DFT results

CdZnS2 in P3m1, neutral Cd-on-Zn antisite (site 2 of 2), 32-atom cell | HSE06@PBE | calculated widest band gap in the vicinity of the Fermi level: 2.398 eV | calculated electronic gap between occupied and empty levels: 2.398 eV
orthorhombic CrGaS$_2$Br$_2$ in Pmm2, no. 25 | LDA+U | total magnetic moment per atom: 0.50 μB/atom
Al | PBE+D3(BJ) | Poisson's ratio (Voigt–Reuss–Hill average): 0.320 | v$_L$ (polycrystal): 6.814 km s⁻¹ | transverse wave speed c$_T$ in a polycrystalline solid: 3.510 km s⁻¹ | θ$_D$^el: 466.9 K [lab value: Poisson's ratio = 0.345 (293 K, isotropic aggregate), longitudinal speed of sound = 6.36 km/s (polycrystal, commercial purity foil, ultrasonic velocity), transverse speed of sound = 3.1 km/s (273 K), Debye temperature = 428 K (referred to 0 K)]
orthorhombic CdIn in Cmmm, no. 65, (010) surface plane, 18.9 Å thick film | DFT-PBEsol | calculated E$_g$: 0.00 eV
tetragonal ordered Hf$_{0.5}$Ti$_{0.5}$N in P4/mmm, no. 123, (110) surface plane, 4.4 Å thick film | DFT-PBE | average DOS within approximately ±0.2 eV of the Fermi level: 0.534 states/eV per atom
tetragonal ordered PbTe$_{0.5}$Se$_{0.5}$ in P4/mmm, no. 123 | GW (G0W0 from PBEsol) | calculated E$_g$: 0.50 eV [lab value: PbTe0.5Se0.5 (alloy, Fm-3m): band gap = 0.3 eV (300 K, optical gap)]
C54 TiSi$_2$ in Fddd, no. 70, (100) surface plane, 3.6 Å thick film | PET-OMAD-S (machine-learned potential) | surface energy σ: 2.16 J/m²
monoclinic ordered Al$_{0.625}$Ga$_{0.375}$P$_{0.125}$As$_{0.875}$ in Cm, no. 8 | DFT-PBE | conduction-band effective mass: 0.08 m_0
monoclinic ZnV$_2$O$_6$ in C2, no. 5, Hf at the vanadium position, sublattice concentration 1/8 | DFT-PBE | net spin magnetization integrated over the cell: 1 μ_B | maximum local spin moment: 0.323 μ_B
orthorhombic ordered Hf$_{0.5}$Zr$_{0.5}$O$_2$ in Pmmn, no. 59, (100) surface plane, 3.6 Å thick film | PBE0@PBE | conduction band minimum below the vacuum level: 1.41 eV
trigonal Cu$_2$GaScO$_4$ in P$\bar{3}$m1, no. 164, Si at the Ga position, sublattice concentration 1/4 | DFT-PBEsol | lattice parameter a: 3.087 angstrom | c-axis length: 11.41 angstrom | mean distance between the dopant and its 6 nearest neighbours: 1.859 angstrom | relative change in mean atomic volume: -0.215 %
Cs$_2$O, slab model of the (11$\bar{2}$0) surface, approximately 8 Å thick | HSE06@PBE | calculated E$_g$: 1.86 eV
hcp La in P6$_3$/mmc, no. 194, (0001) surface plane, 15.2 Å thick film | PBE+D3(BJ) | E$_{vac}$ − E$_F$: 3.17 eV [lab value: La (phase not stated): work function = 3.3 eV (thermionic)]
monoclinic Cu$_4$Bi$_3$SbS$_8$ in Pm, no. 6 | HSEsol (remark: doubtful: it includes the strain energy of another functional's geometry) | CuBiS$_2$–CuSbS$_2$ mixing energy (Pnma endmembers as reference): 1.622 meV atom⁻¹
α-quartz SiO$_2$, (0001) surface plane, 5.5 Å thick film | PET-MAD-S 1.6 (machine-learned potential) | surface energy σ: 2.55 J/m² [lab value: SiO2 (quartz, P3121): mean surface energy = 0.78 J/m² (powder)]
monoclinic Hf$_3$SSe$_2$Te$_3$ in Cm, no. 8, atomically thin sheet, number of layers: 1 | PBE+D3(BJ) | E$_{form}$: -1.01 eV per atom